DFT results

Compound; Symmetry; Case; Theory; Remark; Result; experimental value
NaInTe₂; #140; -; HSE06, of the electrons alone, at long wavelengths; -; "Δn 0.442; refraction index 2.769"; -
Mg₃In₂S₆; #12; temperature: 300; HSE06; -; component of the lattice thermal conductivity tensor along c at 300 K (DFT-HSE06, BTE) 1.87 W/(m K); -
Sr₂F₅(010) surface; #72; -; r²SCAN; -; surface energy per unit area 0.43 J m⁻²; -
Nb₃P₂; #62; -; r2SCAN+rVV10, from the Fermi surface; -; average plasma frequency 3.02 eV; -
Sr₂Pd₃Bi₅(010) surface; #72; -; r2SCAN+rVV10; -; E_vac − EF 3.74 eV; -
Ga₂SiTe; #122; -; HSE06+D3; -; ΔEf -0.16 eV/atom; -
InAsTe3; C2/m; -; HSE06; -; magnetic moment per atom 0.00 Bohr magnetons per atom; -
defect chalcopyrite manganese selenogallate(101) surface; -; -; r²SCAN; may be polar; surface energy per unit area 0.52 J m⁻²; -
Er₂O₂(CN₂); #164; -; optB86b-vdW; -; "D_calc 7.16 g/cc; formation energy ΔEcp relative to the most competing phases -61 meV/atom"; -
AgInGeS₄; #82; -; r2SCAN+rVV10; -; mean atomic volume 23.0 Å3/atom; -
vanadium oxyphosphate; #85; -; r²SCAN; -; "modulus of rigidity (G) 43 GPa; modulus of elasticity in tension 97 GPa"; -
Ca2Cu3Si5; Ibam; -; r²SCAN; -; magnetic moment per atom 0.00 Bohr magnetons per atom; -
orthorhombic AIS; -; temperature: 600, bands: hse06, carriers: electrons, doping: 19; strained cells' stresses (r2SCAN); -; longitudinal modulus M passed to AMSET 78 GPa; -
La₂MoO₆; #121; -; HSE06; -; calculated band gap 5.18 eV; band gap 3.65 eV (powder, absorption edge from reflection spectrum)
MgIr₂Sn₂; #164; -; optB86b-vdW; -; "D_calc 11.32 g/cc; formation energy ΔEcp relative to the most competing phases 31 meV/atom; electronic DOS g(EF) 0.40 per eV per atom"; -
calcium magnesium silicide; #62; -; r²SCAN; -; "D_calc 2.24 g/cc; formation energy ΔEcp relative to the most competing phases -80 meV/atom; E_coh 3.32 eV/atom"; -
Cu3TaTe2Se2; Cmm2; (001) surface; r²SCAN; -; surface energy per unit area 0.43 J m⁻²; -
caesium hexachloroniobate(V); #15; -; r2SCAN+rVV10; -; ΔEf -1.86 eV/atom; -
silicon(IV) sulfide; #14; -; DD-RSH-CAM; -; calculated band gap 5.13 eV; -
Cu₂GeTeS₂; #9; -; r²SCAN; -; bulk modulus 69 GPa; -
cinnabar-type mercuric selenide; -; -; AMSET without the carriers' screening of phonons (r2SCAN's bands fitted to HSE06's, with spin-orbit coupling); -; "μe (AMSET, 600 K) 30 cm² V⁻¹ s⁻¹; n-type PF_max at 600 K calculated with AMSET 6.6 μW/(cm K²); S (AMSET, ne = 10¹⁹ cm⁻³, T = 600 K) -281 uV/K; maximum figure of merit zT under electron doping at 600 K using an assumed lattice thermal conductivity 0.29; electron mobility μe at 600 K along the second-highest-mobility axis (AMSET) 24 cm² V⁻¹ s⁻¹; Fröhlich scattering rate for electrons in the pristine material at 600 K 167.7 per ps"; -
Nb₃Zn₃N; #227; -; r²SCAN; -; "average interband ε2 from 800 to 2500 nm 36.7; average C_abs/V of a small sphere in water (λ = 700–1350 nm) 4.9 μm² per μm³; average C_abs/V of a small sphere in water (λ = 400–700 nm) 12.6 μm² per μm³"; -
Y₃Co₁₃B₂; #191; -; r²SCAN; -; magnetic moment per atom 0.97 Bohr magnetons per atom; -
CoScTe; F-43m; -; PBEsol; -; mean atomic volume 17.8 Å3/atom; -
OsGa₃; #136; -; r2SCAN+rVV10; -; ΔEf -0.27 eV/atom; formation enthalpy -110 kJ/mol, or -0.284 eV/atom (298 K, direct synthesis calorimetry)
GaAl₂N₃; #8; -; HSE06; -; magnetic moment per atom 0.00 Bohr magnetons per atom; -
Ca₃Re₄Ge₄; #217; -; r²SCAN; -; ΔEf -0.13 eV/atom; -
Ba₃V₂O₇; #139; -; HSE06; -; ΔEf -2.82 eV/atom; -
zirconium silicon telluride; #129; -; r2SCAN+D4; -; "D_calc 6.05 g/cc; formation energy ΔEcp relative to the most competing phases -41 meV/atom; electronic DOS g(EF) 0.22 per eV per atom"; density 6.309 g/cm³ (tetragonal, X-ray density from lattice parameters)
SbTe₂Se₆; #12; -; r2SCAN+rVV10, from the Fermi surface; -; average plasma frequency 1.99 eV; -
alpha-gadolinium molybdate; -; -; r²SCAN; -; mean atomic volume 13.8 Å3/atom; volume 13.74 Å³/atom (300 K, diffraction)
NaNbS₂; #194; -; PBEsol, with HSE06's band energies; -; "acoustic-mode share of the resistance to electron transport, to the nearest 5 percent 10 %; electron transport lifetime τtr 45 fs; μe (best axis, full e–ph matrix elements) 160 cm² V⁻¹ s⁻¹; magnitude of the thermoelectric power α for electron doping of 10¹⁸ cm⁻³ within that model 530 uV/K; electron density-of-states effective mass (HSE06) 1.99 m0; μe ⊥ c (tetragonal, trigonal or hexagonal) 120 cm² V⁻¹ s⁻¹"; -